First-principles data

NbTiN [P4/nmm], on the lattice of NbCrN by hybrid DFT (HSE06) => calculated E_gap 0.00 eV
palladium monosilicide [F4̄3m] by HISS => calculated E_gap 0.00 eV; vs experiment: PdSi (B31, Pnma): band gap 0 eV (a metal, no gap)
Zr₃Ga₃Al₂ [Pmmm], -0.75% (100) biaxial strain by DFT (r2SCAN) => calculated E_gap 0.00 eV
carbon ditelluride [R3̄c], at 1 gigapascals by GW (G₀W₀@r2SCAN) => calculated E_gap 1.75 eV
cadmium orthogermanate [Pbam], cell parameters taken from Cd₂SnO₄ by DFT (LDA) (remark: doubtful: the gap is so narrow that the bands may be crossed or inverted) => calculated E_gap 0.05 eV; vs experiment: unstrained Cd2GeO4 (amorphous): optical gap 3.4 eV
PbHfS₃ [R3̄], cell parameters taken from BaHfS₃ by hybrid DFT (HSE06) => calculated E_gap 2.01 eV
Ba₃OS₂ [P3̄m1], ordered P3m1 structure with 17% unlike-atom pairs by hybrid DFT (HSE06) => calculated E_gap 3.03 eV
SrAl₂As₂ [R3̄m] by DFT (r2SCAN) => calculated E_gap 0.37 eV
Ru₂Rh₄CoCu [C222] by PBEsol+DMFT => calculated E_gap 0.00 eV
BaZnSi [P6₃/mmc], +2.4% (101̄0) biaxial strain by hybrid DFT (HSE06) => calculated E_gap 0.00 eV
Mg₃Y₄Sn [R3̄m] by SCAN => calculated E_gap 0.00 eV
Hg₃SeTe₂ [I4̄m2], at 4 gigapascals by B3LYP => calculated E_gap 0.26 eV
BaAg₂SnSe₄ [P2] by hybrid DFT (HSE06) (remark: doubtful: the cells may differ in a second way, such as a distortion that only some of them made, so their differences needn't come from the stated change) => calculated E_gap 0.29 eV; vs experiment: BaAg2SnSe4 (I222): band gap 1.42 eV (298 K, diffuse reflectance)
ScBr₂I [C2/m], -1.2% (001) biaxial strain by HSE06+D3 => calculated E_gap 3.62 eV
Pd₃Se₄ [Fd3̄m] by MS2 => calculated E_gap 0.00 eV
LiBGeS4 [I-4], I-4 order with 100% unlike pairs by evGW0@r2SCAN => calculated E_gap 4.43 eV